Computed values

- hexagonal indium nitride (InN) (P-6m2): MACE-MPA-0 (machine-learned potential) volume 13.2 Å^3/atom [measured: InN (P63mc): volume 15.39 Å³/atom (diffraction)]
- trigonal Ge$_{2}$Pb$_{3}$C$_{3}$Sn$_{2}$ (P3m1): LDA volume 21.0 Å^3/atom
- orthorhombic TaSi$_{3}$C$_{2}$Ge$_{2}$ (Cmm2): PBE volume 15.9 Å^3/atom
- TaNbW5Mo (R3m), -0.8% biaxial strain in the (0001) plane: SevenNet-l3i5 (machine-learned potential) volume 16.4 Å^3/atom